PBE+D3(BJ) run on anti-Ruddlesden-Popper Ca4Sb2O (space group I4/mmm), +1.6% biaxial strain in the (001) plane, other dimensions held finished: me* = 0.21 mₑ
PBE+U run on Li2MnV3O8 (space group R3m), -1.5% uniaxial strain along [0001] finished: total magnetic moment per atom = 0.57 Bohr magnetons per atom
DFT-PBEsol run on Cd1 Cu2 O4 Sn1 (space group P-3m1, no. 164), at a pressure of 16 GPa finished: cell length a = 3.188 angstrom, c lattice constant = 11.57 angstrom, density = 6.884 g/cc, mean nearest-neighbor separation = 1.856 angstrom, shortest bond length from O to its first coordination sphere = 1.724 angstrom, longest O–X distance (X = first-shell neighbor) = 1.823 angstrom
DFT-r2SCAN run on Ga1 O3 Y1 (space group P63/mmc, no. 194) finished: density = 5.532 g/cc, mean nearest-neighbor separation = 1.991 angstrom, cell length a = 3.519 angstrom, c lattice constant = 11.56 angstrom, minimum pair distance r_min around Ga sites = 1.886 angstrom
MS2 run on VNbCP (space group P-6m2) (remark: doubtful: the k-mesh, or the interpolation on it, may be too coarse) finished: density of states N(E) averaged over approximately EF ± 0.2 eV = 0.362 states/eV per atom
DFT-r2SCAN run on C2 Hf1 Si1 (space group Pm, no. 6) finished: density = 7.783 g/cc, mean nearest-neighbor separation = 1.963 angstrom, cell length a = 5.513 angstrom, unit-cell parameter b = 3.273 angstrom, c lattice constant = 13.79 angstrom, angle β between the conventional lattice vectors a and c = 98.64 °
DFT-PBEsol run on Hf1 O4 Ti1 (space group P21/c, no. 14), +1% uniaxial deformation along [100] finished: cell length a = 5.653 angstrom, unit-cell parameter b = 4.701 angstrom, c lattice constant = 5.629 angstrom, density = 7.044 g/cc, mean nearest-neighbor separation = 1.969 angstrom, shortest bond length from O to its first coordination sphere = 1.939 angstrom; vs experimental value: unstrained Hf1 O4 Ti1 (Pbcn): density 7.21 g/cm³
HSE06@PBE run on Cd5 Mg3 Te8 (space group Amm2, no. 38), ordered, space group Amm2, 38% unlike pairs finished: theoretical band-gap energy = 1.83 eV
DFT-PBEsol run on Al1 Ga1 O6 Sc2 (space group P-6m2, no. 187), -0.8% uniaxial deformation along [0001] finished: hole effective mass (harmonic mean over directions) = 1.095 mₑ, strain-induced change in total energy = 0.511 meV atom⁻¹, σ_uniaxial (tensile > 0) = -1.661 GPa
revPBE run on Ca1 Ga2 P2 (space group P63/mmc, no. 194), under biaxial strain of +2.4% in the (0001) plane (remark: without LO-TO splitting) finished: highest phonon wavenumber at q = 0 (without LO–TO splitting) = 300 cm-1
optB86b-vdW run on C1 Mo1 N2 Ti2 (space group Imm2, no. 44) finished: theoretical band-gap energy = 0.00 eV
CHGNet 0.3.0 (machine-learned potential) run on Al2 N1 P1 (space group R3m, no. 160), under biaxial strain of -0.75% in the (0001) plane (remark: doubtful: it relaxed to a cell whose proportions differ from the given one's by over 8%; without LO-TO splitting) finished: highest phonon wavenumber at q = 0 (without LO–TO splitting) = 440 cm-1
PET-OMat-S (machine-learned potential) run on Li2 Nb1 O6 Ta1 (space group R-3, no. 148), (0001) plane strained biaxially by +2%, remaining dimensions unchanged finished: strain-induced change in total energy = 7.710 meV atom⁻¹, mean biaxial stress (tension positive) = 5.392 GPa
LDA (VWN) run on B1 Co2 (space group I4/mcm, no. 140) finished: total magnetic moment per atom = 0.50 Bohr magnetons per atom; vs experimental value: net moment 0.54 μB/atom (at a low temperature, by magnetometry, on a single crystal)
PBE+U run on Fe2 K4 O5 Rb2 (space group C2/m, no. 12) finished: max. atomic spin moment ms = 3.650 μB
DFT-PBE run on β1-NiZn, under biaxial strain of -2.4% in the (001) plane finished: density of states N(E) averaged over approximately EF ± 0.2 eV = 0.353 states/eV per atom, mean Fermi speed = 6.844 10⁵ m/s, strain-induced change in total energy = 5.544 meV atom⁻¹, mean biaxial stress (tension positive) = -3.045 GPa
DFT-r2SCAN run on Al2 In1 N5 Sc2 (space group R3m, no. 160), ordered, space group R3m, 12% unlike pairs (remark: doubtful: it includes the strain energy of another functional's geometry) finished: formation energy from the elements = -1.35 eV/atom
DFT-r2SCAN run on Hf1 Mg1 (space group R-3m, no. 166) finished: cell length a = 3.054 angstrom, c lattice constant = 16.20 angstrom, density = 7.720 g/cc, mean nearest-neighbor separation = 3.054 angstrom
PET-OMAD-S+D3(BJ) (machine-learned potential) run on Al2 As1 P1 (space group P3m1, no. 156) (remark: without LO-TO splitting) finished: highest phonon wavenumber at q = 0 (without LO–TO splitting) = 425 cm-1
HSEsol run on calcite-type AlBO3 finished: theoretical lowest direct bandgap = 7.848 eV
DFT (LDA) run on Ga1 Ge2 Sb1 Te5 (space group P3m1, no. 156) finished: density of states N(E) averaged over approximately EF ± 0.2 eV = 0.300 states/eV per atom
DFT-r2SCAN run on WO3 (space group Pm-3m) finished: theoretical lowest direct bandgap = 2.038 eV; vs experimental value: WO3 (P21/c): smallest direct gap 3.5 eV (direct optical gap, photoelectrochemical)
WC run on Te (space group Pm-3m, no. 221), under biaxial strain of +1% in the (001) plane finished: theoretical band-gap energy = 0.00 eV; vs experimental value: unstrained Te (helical chains): band gap 0.33 eV
GW (G0W0@PBE) run on S1 Se3 W2 (space group P3m1, no. 156), -1.5% uniaxial deformation along [1-100] finished: theoretical lowest direct bandgap = 1.857 eV